Computed values

When NaLaHfZrO6 [I-4] is calculated with r2SCAN meta-GGA, the volume is 13.4 Å³/atom.
We ran PET-OMat-S (machine-learned potential) on ZrTi2N3 [Immm] and found that its bulk modulus is 247 GPa.
We ran PET-OMAD-S (machine-learned potential) on Au3In2GaSb2 [Pmm2] and found that its bulk modulus is 68 GPa.
When Fe substituting for W in 2H-WS2 [P63/mmc] (1 in 8) is calculated with rVV10, the substitution energy is 2.56 eV.
We ran DFT (PBE) on Ge3C [P3m1] and found that its lattice constant a is 3.640 Å and its lattice constant c is 6.184 Å.
When a sheet of TlGaSeTe [R3m] (4 layers) is calculated with PBE+D3(BJ), the mean distance to the nearest neighbour is 2.663 Å, the height between the outermost atoms is 29.91 Å and the mean spacing of the layers is 8.201 Å.
We ran DFT-LDA on the (11-20) surface of InGaMgO4 [R3m] (8.4 Å film) and found that its computed smallest direct gap is 1.762 eV.
When 1T-LiTiS2 (10-10) [P-3m1] (5.9 Å thin film) is calculated with DFT (PBE), the work function is 4.66 eV.
We ran WC on ZnCd3S4 [P-43m] (remark: doubtful: it includes the strain energy of another functional's geometry) and found that its formation energy is -0.66 eV/atom.
In the lab, Si3N4 (Fd-3m) shows a band gap of 5.05 eV. When cubic Si3N4 is calculated with DFT-LDA, the computed widest gap near the Fermi level is 3.261 eV and the computed gap between filled and empty levels is 3.261 eV.
As measured, Fe (Im-3m) has a mean surface energy of 2 J/m². When Fe (1 1 1) [Fm-3m] (15.7 Å thin film) is calculated with DFT-LDA (remark: doubtful: it includes the strain energy of another functional's geometry), the surface energy is 3.33 J/m2.
When Pb2O3 [P21/c] is calculated with HSE06@PBE, the computed smallest direct gap is 1.982 eV.